r2SCAN meta-GGA run on SnBiSbTe4 [No. 12] finished: mean electron effective mass = 0.16 m_e
HSE06 hybrid DFT run on Ba2ZrTiO6 [No. 25], In_Ti defect, 1/4 substitution (remark: doubtful: the moment doesn't fit the electron count, so bands are partly filled on this k-mesh) finished: calculated widest gap near the Fermi level = 4.165 eV, calculated gap between filled and empty levels = 0.000 eV, net spin moment of the cell = 0.500 μB, largest spin moment on one atom = 0.081 μB; vs measured: undoped Ba2ZrTiO6 (alloy, Pm-3m): band gap = 3.3 eV (diffuse reflectance)
DFT (PBEsol) run on IrPtGeSi [No. 26] finished: density of states within about 0.2 eV of the Fermi level = 0.149 states/eV per atom, shear modulus (Hill average) = 91.94 GPa, Young's modulus (Hill average) = 239.5 GPa
HSE03 run on tetradymite-type Sb2SeTe2, free-standing 2D crystal, 1L finished: ionization energy = 5.07 eV
PBE+D3(BJ) run on Sn3S2Se3Te [Cm], sheet, 1 layer finished: work function = 5.23 eV
DFT (PBEsol) run on (11-20) molybdenum phosphide surface [No. 187], slab thickness = 8.0 Å finished: surface energy = 2.74 J/m2
DFT (PBE) run on Pb2SnS3 [P-3m1], Au substituting for Pb, 1 in 8 finished: calculated gap between filled and empty levels = 0.000 eV
DFT (PBEsol) run on Al3GaO6 [No. 146], Sc_Al defect (site 3 of 3), 1/12 substitution finished: lattice constant a = 4.865 Å, lattice constant c = 13.24 Å, mean distance from the doped site to its 6 nearest neighbours = 2.065 Å, change in volume per atom = 2.258 %